Calculated properties

Task: estimate the r2SCAN result for AgBC$_{4}$N$_{4}$ (space group P$\bar{4}$3m) (remark: without LO-TO splitting).
Answer: maximum zone-center phonon frequency (no LO-TO splitting) 2349 cm-1

Task: estimate the r2SCAN result for La4Cu3Zn (space group P4/mmm) (at 8 GPa).
Answer: DOS within ~0.2 eV of E$_{F}$ 0.893 states/eV per atom

Q: What does PBEsol give for ordered Ti$_{0.5}$Zr$_{0.5}$Zn (space group Fm$\bar{3}$m)?
A: The mean atomic volume is 16 Å³ per atom.

Task: estimate the RS-DDH result for NaAlSe2 (space group C2) (-2.4% uniaxial strain along [010]).
Answer: calculated minimum direct band gap 5.076 eV

Q: What does PBEsol give for Pb5CdS6 (space group C2/m) (remark: doubtful)?
A: The orientationally averaged electronic relative permittivity ε$_{r}$,∞ is 15.83 and the directionally averaged long-wavelength refractive index is 3.979.

Task: estimate the r2SCAN result for Ag2VPO6 (space group C2/m) (at 8 GPa).
Answer: cell length a 11.82 Å, cell parameter along the b axis 6.170 Å, unit cell dimension c 6.123 Å, mass density 5.859 g/cm3, ⟨d$_{NN}$⟩ 1.703 Å and minimum distance from P to its nearest neighbors 1.518 Å
Measurements on Ag2VPO6 (C2/m) find a = 12.431, b = 6.298, c = 6.3 Å (single crystal, single-crystal X-ray diffraction, on the paper's own axes).

Q: What does vdW-DF2 give for CaAuO$_{2}$ (space group C2/m)?
A: The mean atomic volume is 15 Å³ per atom.

Task: estimate the r2SCAN result for ordered In$_{2}$S$_{0.5}$Se$_{0.5}$ (space group C2/m) (biaxially strained by +2% in the (001) plane, cell otherwise fixed).
Answer: lowest zone-center optical phonon frequency (negative if imaginary) 37.96 cm-1

Task: estimate the PET-OMAD-S (machine-learned potential) result for CuGePTe (space group R3m) (remark: without LO-TO splitting).
Answer: maximum zone-center phonon frequency (no LO-TO splitting) 343 cm-1

Q: What does r2SCAN give for Li$_{3}$InMn$_{4}$Sn$_{4}$ (space group I4mm)?
A: The formation enthalpy is -0.1 eV atom⁻¹.

Q: What does r2SCAN+rVV10 give for ordered Cd$_{0.5}$Zn$_{0.5}$Te (space group P3m1) (remark: without LO-TO splitting)?
A: The maximum zone-center phonon frequency (no LO-TO splitting) is 193 cm-1.

Q: What does MACE-MPA-0 (machine-learned potential) give for NbW$_{3}$CN$_{3}$ (space group Amm2) (remark: without LO-TO splitting)?
A: The maximum zone-center phonon frequency (no LO-TO splitting) is 507 cm-1.

Task: estimate the r2SCAN result for In$_{2}$GaPSb$_{2}$ (space group P3m1).
Answer: mean atomic volume 30 Å³ per atom

Q: What does r2SCAN give for KBrF$_{2}$ (space group C2/m)?
A: The orientationally averaged electronic relative permittivity ε$_{r}$,∞ is 2.155 and the directionally averaged long-wavelength refractive index is 1.468.

Q: What does MACE-MPA-0 (machine-learned potential) give for K2AgIrCl6 (space group P-3m1) (+1% uniaxial strain along [1-100], other dimensions held) (remark: without LO-TO splitting)?
A: The maximum zone-center phonon frequency (no LO-TO splitting) is 299 cm-1.

Q: What does PET-MAD-S 1.6 (machine-learned potential) give for BaTa$_{2}$As$_{2}$O$_{11}$ (space group R$\bar{3}$m) (biaxially strained by -2.4% in the (11$\bar{2}$0) plane)?
A: The E(ε) − E(0) is 8.626 meV/atom and the average in-plane normal stress (+ tensile, − compressive) is -3.804 GPa.